Computed values

1. BaNiGe in P4/nmm, #129: BEEF-vdW DOS near E_F (about ±0.2 eV) 0.730 states/eV per atom
2. Hf₆CN₅ in Cmmm, #65: r2SCAN+rVV10+SOC DOS near E_F (about ±0.4 eV) 0.251 states/eV per atom
3. SrFeRhAs₂ in I-4m2, #119, (100) face, slab thickness = 7.9 Å: v2-sregTM computed energy gap 0.00 eV
4. Pd5InGe in P4/mmm, Li substituting for Pd (12-fold site), 1 in 20: r2SCAN-L (remark: doubtful: it includes the strain energy of another functional's geometry) substitutional energy -0.43 eV
5. Ba₂Au₅Ga in I4mm, #107, (100) face, slab thickness = 13.0 Å: r2SCAN (remark: doubtful: the cells may differ in a second way, such as a distortion that only some of them made, so their differences needn't come from the stated change) DOS near E_F (about ±0.2 eV) 0.394 states/eV per atom
6. triclinic bismuth orthoniobate, H at the O position (H_O) (site 8 of 8), H doping level: 3.12%: PBEsol computed largest E_g near the Fermi energy 2.309 eV, computed occupied-unoccupied gap 0.000 eV; vs lab value: undoped BiNbO4 (P-1): band gap 3.36 eV (powder, diffuse reflectance)
7. Rb₂GeClBr₃ in Immm, #71: r2SCAN average electron effective mass 0.18 m_0
8. PbSnSSe in Cm, #8, (010) face, slab thickness = 6.3 Å: vdW-DF2 conduction band minimum below the vacuum level 4.29 eV
9. Ba₂PdAu₆Si in R-3m, #166, neutral Ba vacancy (V_Ba), 30-atom host supercell, chemical potentials taken from the elemental phases: r2SCAN formation enthalpy 3.35 eV
10. CaGe2P2 in R-3m: LDA DOS near E_F (about ±0.2 eV) 0.085 states/eV per atom
11. LiBa₂CuP₂ in P-6m2, #187, (11-20) face, slab thickness = 8.6 Å: HSE06 valence band maximum below the vacuum level 3.24 eV
12. In₂Ga₃AsSb₄ in R3m, #160, (11-20) face, slab thickness = 8.8 Å: r2SCAN valence band maximum below the vacuum level 4.85 eV
13. Li₆PO₅Br in F-43m, #216, neutral Li self-interstitial (Liᵢ), 52-atom host supercell: r2SCAN (remark: doubtful) total magnetization of the cell 0.357 μ_B, highest spin moment of any atom 0.005 μ_B
14. MgTi5 in P-6m2, (11-20) surface, 4.4 Å film: LDA (remark: doubtful: it includes the strain energy of another functional's geometry) surface energy 1.87 J m-2
15. CPb₃ in Pmmn, #59: r2SCAN DOS near E_F (about ±0.4 eV) 0.426 states/eV per atom
16. In₂Ga₂BAs₅ in I-4m2, #119, P at the As position (P_As) (next to 4 Ga), site fraction 1/25: AM05 (remark: doubtful: it includes the strain energy of another functional's geometry) substitutional energy -0.14 eV
17. Ga₄Si₂SeS in I-4, #82: PET-OMat-S (machine-learned potential) transverse sound velocity v_t of the polycrystalline aggregate 3.015 km s⁻¹, Debye temperature from elastic wave velocities 349.3 K
18. AlPS3Se in P1, Br substituting for S (site 2 of 3), 1 in 18: r2SCAN total magnetization of the cell 1 μ_B, highest spin moment of any atom 0.253 μ_B
19. Rb₂Li₂PbO₄ in C2/m, #12: MACE-MPA-0 (machine-learned potential) formation energy -1.53 eV per atom
20. tetragonal strontium titanium oxide, K at the Sr position (K_Sr), site fraction 1/8: r2SCAN (remark: doubtful: the moment doesn't fit the electron count, so bands are partly filled on this k-mesh) total magnetization of the cell 0.572 μ_B, highest spin moment of any atom 0.036 μ_B
21. WPt₁₄Pd in P4/mmm, #123, neutral Pt vacancy (V_Pt) (site 5 of 5), 32-atom host supercell: r2SCAN+SOC DOS near E_F (about ±0.4 eV) 1.061 states/eV per atom
22. Sc₅Ga₂Si in Fmmm, #69, neutral Ga self-interstitial (Gaᵢ), 32-atom host supercell: MS0 DOS near E_F (about ±0.4 eV) 0.827 states/eV per atom
23. KNaCd₂Sb₂ in P-3m1, #164, (11-20) face, slab thickness = 9.6 Å: r2SCAN+rVV10 valence band maximum below the vacuum level 3.94 eV
24. NbAuAl in P-6m2, #187, Zn at the Al position (Zn_Al), site fraction 1/12: r2SCAN substitutional energy 0.55 eV
25. RbRuF₆ (rubidium hexafluororuthenate(V)) in R-3m, #166, (11-20) face, slab thickness = 3.9 Å: HSE06 valence band maximum below the vacuum level 9.54 eV
26. cubic potassium hexabromoiridate, (111) face, slab thickness = 5.9 Å: HISS+SOC computed energy gap 0.00 eV
27. CoNi4 in I4/m, (110) surface, 3.9 Å film: MEAM (force field) surface energy 2.18 J m-2
28. CoPdNi2 in P-6m2: r2SCAN DOS near E_F (about ±0.4 eV) 1.058 states/eV per atom, spin polarization P close to the Fermi level -68.18 %, highest spin moment of any atom 2.084 μ_B
29. Mg₂Hf₂SbAs in Cmcm, #63: BLYP DOS near E_F (about ±0.4 eV) 0.416 states/eV per atom
30. RbKPdBr₄ in Pmmm, #47, neutral Pd vacancy (V_Pd), 28-atom host supercell: PBEsol computed largest E_g near the Fermi energy 1.595 eV, computed occupied-unoccupied gap 0.420 eV
31. Y₃Zn₂Al₃ in Cmcm, #63, neutral Y self-interstitial (Yᵢ), 48-atom host supercell: HSE06 DOS near E_F (about ±0.4 eV) 0.516 states/eV per atom
32. Ti₉Fe₂Au₁₆ in C2/m, #12, two widely spaced dopants: r2SCAN closest separation of the Fe atom pair 4.098 Å